Rb2Na2CeSe4 in C2/m; r2SCAN+rVV10; cell volume per atom: 30.3 Å3/atom
Mn2C in Pnnm; r²SCAN; cell volume per atom: 10.6 Å3/atom
SrCu3Al2 in Cmcm; r²SCAN; cell volume per atom: 17.9 Å3/atom
Ba2MnS3 in Cmcm; r2SCAN+rVV10; cell volume per atom: 29.2 Å3/atom [experiment: Ba2MnS3 (Pnma): volume = 27.66 Å³/atom (293 K, diffraction)]
Cs3NaCu2Cl6 in P-3m1; r2SCAN+rVV10; cell volume per atom: 35.4 Å3/atom
Y4O(NO3)(OH)9 in P21; r²SCAN; cell volume per atom: 10.1 Å3/atom [experiment: volume = 10.11 Å³/atom (diffraction)]
TaPt4Zn3 in P4/mmm; r²SCAN; cell volume per atom: 14.7 Å3/atom
CrCo2Ni9 in P4/mmm; r²SCAN; cell volume per atom: 10.8 Å3/atom
Ba2CuAmO6 in I4/mmm; r²SCAN; cell volume per atom: 14.4 Å3/atom
Ti4Ni2In5 in P2/m; r²SCAN; cell volume per atom: 18.0 Å3/atom
UOs2 in P63/mmc; r²SCAN; cell volume per atom: 17.7 Å3/atom [experiment: UOs2 (Fd-3m): volume = 17.68 Å³/atom (diffraction)]
C14H32Gd2O28 in P-1; r2SCAN+rVV10; cell volume per atom: 8.6 Å3/atom
kappa-Zr9Mo4O3; r²SCAN; cell volume per atom: 17.2 Å3/atom
Pb5Ti5O14 in P1; r2SCAN+U; cell volume per atom: 14.0 Å3/atom
CeTa4O12 in I4/mmm; r²SCAN; cell volume per atom: 13.7 Å3/atom
AgXeF9 in I4/m; r2SCAN+rVV10; cell volume per atom: 13.8 Å3/atom